First-principles data

crystal, space group, system, measured, functional, remark, ionization potential [eV]
ordered W0.5Mo0.5S2, -, two-dimensional structure, -, rSCAN, -, 6.01
Sr2FeH6, Fm-3m, "(111) surface, 12.9 Å film", -, TPSS, doubtful, 2.37
zinc blende ZnSe(110), No. 216, d_slab = 18.3 Å, ionisation energy = 6.82 eV ((110) face), PBEsol+D3(BJ), -, 5.71
beta-GaSe, P63/mmc, "sheet, 3 layers", GaSe (P-6m2): ionisation energy = 5.4 eV (ultraviolet photoemission in ultrahigh vacuum), PBE+D4, -, 5.32
orthorhombic ordered Sn0.5Si0.5O2(100), No. 31, d_slab = 8.9 Å, -, HSE06@PBE, -, 7.77
monoclinic silicon(IV) oxide(010), No. 9, d_slab = 4.3 Å, SiO2 (amorphous): ionisation energy = 9.4 eV, HSE06@PBE, -, 9.69
monoclinic SnSSe, No. 12, "two-dimensional structure, 3-layer-thick film", -, PBE+D3(BJ), -, 6.08
aluminum(III) oxide, -, "slab cut parallel to the (0001) plane, approximately 9 Å thick, with Sc on the outermost Al sites", -, AM05, -, 2.67
trigonal Al2NP(11-20), No. 156, d_slab = 3.4 Å, -, DFT-LDA, -, 5.95
rhombohedral K2HCl(11-20), No. 166, d_slab = 6.4 Å, -, vdW-DF2, -, 3.96
rhombohedral ordered InP0.6Sb0.4(11-20), No. 160, d_slab = 8.7 Å, -, r2SCAN+D4, -, 5.11
InGaBP3, P3m1, "(11-20) surface, 7.5 Å film", -, HSEsol, -, 5.54
hexagonal lanthanum sesquioxide(0001), -, d_slab = 6.2 Å, -, vdW-DF2, -, 5.90
Sc2AlN3, Immm, "(001) surface, 9.2 Å film", -, DFT (PBE), -, 3.34
SnGe4Te5, Cm, "(010) surface, 6.3 Å film", -, DFT (PBE), doubtful: the cell's symmetry or starting geometry may have kept it from a lower structure, 4.61
hexagonal cadmium(II) telluride(10-10), -, d_slab = 16.2 Å, CdTe (F-43m): ionisation energy = 5.8 eV, r2SCAN meta-GGA, -, 5.57
monoclinic Ba3Zn2As4 (barium zinc arsenide), No. 12, "(010) slab, d_slab = 9.0 Å", -, DFT (PBE), -, 3.01
LiZnSb, P63mc, "(11-20) surface, 4.3 Å film", -, HSE06@PBE, -, 4.50
WMoSe4, Pmma, "sheet, 2 layers", -, DFT (PBE), -, 4.98
Zn3SiGe2Cl18, -, two-dimensional structure, -, HSE06@PBE, -, 8.68
B2 caesium chloride(110), -, d_slab = 14.4 Å, CsCl (Pm-3m): ionisation energy = 7.71 eV (photoelectric threshold), HSE06@PBE, -, 6.43
monoclinic aluminum orthotantalate(110), No. 12, d_slab = 3.6 Å, -, LAK, -, 7.68
monoclinic NaLaCd4P4 (sodium lanthanum cadmium phosphide), No. 10, "(100) slab, d_slab = 7.0 Å", -, HSE06@PBE, -, 4.60
Bi3SbTe6, Cm, "sheet, 2 layers", -, rVV10, doubtful, 5.21